Calculated properties

- monoclinic Sc8Au6InSn intermetallic [C2/m]: rMS-RPBEl (remark: doubtful: it includes the strain energy of another functional's geometry) E_form -0.82 eV/atom
- MgZn6Se5Te2 [R3m]: DFT-HSE06 calculated minimum vertical band gap 1.268 eV
- orthorhombic V6MnCo intermetallic [Cmmm], P4/mmm-type ordering: DFT-PBEsol density of states within about 0.4 eV of the Fermi energy 0.864 states/eV per atom
- α-V2O5 [Pmmn]: DFT-HSE06 (remark: doubtful: it relaxed to a cell whose proportions differ from the given one's by over 8%) calculated minimum vertical band gap 4.024 eV; vs experiment: smallest direct gap = 2.3 eV (powder, diffuse reflectance)
- TlCrF6 [R-3], +1.5% biaxial strain in the (0001) plane, other dimensions held: SOGGA11-X maximum local spin moment 2.863 μ_B
- hexagonal Ni7Cu2 intermetallic [P-62m]: DFT-PBEsol single-crystal elastic constant C13 120.9 GPa, single-crystal elastic constant C33 388.7 GPa, single-crystal elastic constant C44 36.68 GPa, maximum local spin moment 0.696 μ_B, isotropic Poisson ratio (VRH) 0.360, longitudinal sound speed in the polycrystalline material 5.654 km s⁻¹
- C20H16Br2 [P-1], +1.5% biaxial strain in the (001) plane: r²SCAN+D3(BJ) (remark: doubtful) directionally averaged hole effective mass (harmonic mean) 5.426 mₑ
- Pb2SnCdTe4 [R-3m]: SevenNet-0 (machine-learned potential) E_form -0.38 eV/atom
- tetragonal strontium titanium hafnium oxide SrTi2HfO6 [P4/mmm]: DFT (LDA) density of states within about 0.2 eV of the Fermi energy 0.438 states/eV per atom
- tetragonal Al5PBi2Sb2 [I-4m2]: DFT-r2SCAN volume 28.4 Å3/atom
- tetragonal dimercury diiodide [I4/mmm], (001)-plane biaxial strain: -3%, cell clamped out of plane: GW (G₀W₀@r²SCAN) calculated minimum vertical band gap 2.995 eV
- monoclinic Cs8SeSTe2 [P2/m], at the lattice parameters of Rb8SeSTe2: DFT-PBEsol (remark: doubtful) directionally averaged hole effective mass (harmonic mean) 1.573 mₑ
- orthorhombic strontium manganese nitride SrMn2N3 [Cmcm], (010) biaxial strain, ε = -1.5%: DFT-r2SCAN density of states within about 0.4 eV of the Fermi energy 0.589 states/eV per atom, strain-induced change in total energy 3.288 meV/atom, average of the two in-plane principal stresses (tension taken as positive) -0.850 GPa
- orthorhombic Co5Ag3 intermetallic [Pmm2]: DFT-PBEsol E_form 0.39 eV/atom
- Ni3PdPt4Pb4 [I4mm], +1.5% biaxial strain in the (100) plane: DFT-r2SCAN volume 17.9 Å3/atom
- rhombohedral TaTi3C2N2 [R-3m], (10-10) biaxial strain, ε = +0.75%: DFT-PBEsol density of states within about 0.2 eV of the Fermi energy 0.352 states/eV per atom, strain-induced change in total energy 2.093 meV/atom, average of the two in-plane principal stresses (tension taken as positive) 4.596 GPa
- tetragonal iron tin silicide Fe5Sn4Si [P4/mmm]: DFT-PBEsol ρ 9.427 g/cm^3, mean nearest-neighbour (NN) spacing 2.590 Å, lattice parameter a 2.989 Å, lattice parameter c 15.42 Å, avg. 1NN shell distance (Sn site) 2.752 Å
- trigonal titanium tungsten aluminum carbide Ti3W3Al2C4 [P3m1], uniaxial strain ∥ [0001]: -0.8%: WC density of states within about 0.4 eV of the Fermi energy 0.384 states/eV per atom
- orthorhombic BaMg5Ni2 intermetallic [Immm], at the lattice parameters of BaMg5Au2: DFT-r2SCAN calculated band gap 0.00 eV
- rhombohedral copper nickel oxide CuNiO2 [R-3m]: DFT-PBEsol density of states within about 0.2 eV of the Fermi energy 0.542 states/eV per atom, mean Fermi velocity ⟨v_F⟩ 2.188 10⁵ m/s, spin polarization near the Fermi level 78.95 %, maximum local spin moment 0.743 μ_B
- trigonal VW3S6Se2 [P3m1]: optB88-vdW density of states within about 0.4 eV of the Fermi energy 0.150 states/eV per atom, spin polarization near the Fermi level -24.16 %, maximum local spin moment 0.808 μ_B
- tetragonal MnIr3 intermetallic [I4/mmm], spin-parallel state: HISS net spin moment 1.06 μB per atom
- trigonal rubidium sodium manganese hydride Rb2NaMnH6 [P-3m1]: AM05 net spin moment 0.20 μB per atom
- trigonal tantalum tungsten vanadium sulfide Ta2WVS8 [P3m1]: OFR2 maximum local spin moment 0.946 μ_B
- tetragonal CoPt7 intermetallic [I4/mmm], (001) biaxial strain, ε = +0.8%: SOGGA net spin moment 0.45 μB per atom
- tetragonal magnesium zinc oxide MgZnO2 [I-42d], (001)-plane biaxial strain: +1.5%, cell clamped out of plane: r²SCAN-L conduction-band effective mass 0.29 mₑ
- BiSbSe3, 2D sheet: DFT (LDA) CBM depth below vacuum 5.25 eV
- monoclinic Zn3Ni3Sc6BC2 [C2/m]: DFT-r2SCAN volume 15.5 Å3/atom
- triclinic C4N5Se3 [P-1], (001) biaxial strain, ε = -2%: HSE06+D3(BJ) calculated band gap 0.00 eV
- Cs4Mg2Cd2BiSb3 [Fmm2], at 1.5 GPa: TASK conduction-band effective mass 0.23 mₑ
- tetragonal gold mercury gallium telluride AuHg2GaTe4 [I-4]: DFT-r2SCAN single-crystal elastic constant C44 23.75 GPa, isotropic Poisson ratio (VRH) 0.340, longitudinal sound speed in the polycrystalline material 3.020 km s⁻¹, aggregate shear-wave velocity V_S 1.488 km s⁻¹, θ_D from the mean sound velocity 155.5 K
- tetragonal AlInB2As4 [I-42m]: MACE-MPA-0 (machine-learned potential) shear modulus (VRH average) 30.35 GPa, Young's modulus (Voigt–Reuss–Hill average) 80.33 GPa, single-crystal elastic constant C11 95.60 GPa, single-crystal elastic constant C12 56.00 GPa, single-crystal elastic constant C13 65.59 GPa, single-crystal elastic constant C33 128.5 GPa